Sr₃As₂ (space group P3̄m1, no. 164), spin polarisation off by r2SCAN => mass density 4.08 g/cc, cohesive energy (E_coh) 3.55 eV per atom
BaKr₂F₆ (space group C2/m, no. 12) by HSE06 => computed band gap 3.80 eV
HfAgSn₂ (space group I4/mmm, no. 139) by r2SCAN => formation energy from the elements -0.09 eV per atom
Ca₄HfAs₄ (space group P3̄, no. 147) by r2SCAN => total magnetic moment per atom 0.00 μB per atom
Bi₂Te₃ (space group Immm, no. 71) by r2SCAN+rVV10 => average volume per atom 35.9 Å³ per atom; vs lab value: Bi2Te3 (R-3m): volume = 33.95 Å³/atom (diffraction)
Cu2NiWS6 (space group P21) by r2SCAN+rVV10 => mass density 4.64 g/cc, energy relative to competing phases 75 meV per atom, cohesive energy (E_coh) 4.46 eV per atom
CsMgAlF6 (space group Imma) by r2SCAN => formation energy from the elements -3.76 eV per atom
(211)-oriented WRe₃ surface (space group P4₂/mmc, no. 131) by r2SCAN => work function φ 4.77 eV
Pd₇In₅ (space group C2/m, no. 12) by r2SCAN => total magnetic moment per atom 0.00 μB per atom
Th₄AgAs₃ (space group Pm3̄m, no. 221) by r2SCAN+rVV10 => bulk modulus B0 100 GPa
Pt₃AgO (space group P2/m, no. 10) by r2SCAN (remark: the magnetic order is undecided) => highest magnetic moment on any atom 0.41 μB, μ0M 0.07 T, absolute value of the spin polarization at EF 10 %, ferromagnetic stabilization energy relative to the lowest competing magnetic order 0.0 meV per magnetic atom
ordered Cs₀.₂₅Rb₀.₇₅Au (space group R3̄m, no. 166) by HSE06 => computed direct gap Eg^dir 2.58 eV, computed SOC-corrected band gap 2.54 eV
NaZnAl₂N₃ (space group Pbca, no. 61) by r2SCAN+rVV10 => computed band gap 2.53 eV
Cd₂BeO₃ (space group P6₃mc, no. 186) by r2SCAN => total magnetic moment per atom 0.00 μB per atom
NbSi₄N₇ (space group F4̄3m, no. 216) by HSE06 => computed direct gap Eg^dir 2.35 eV
Mn₃Ni₂₄Ge₄Sb (space group Pm3̄m, no. 221) by r2SCAN => mass density 9.11 g/cc, cohesive energy (E_coh) 4.54 eV per atom, total density of states (TDOS) at EF 0.60 per eV per atom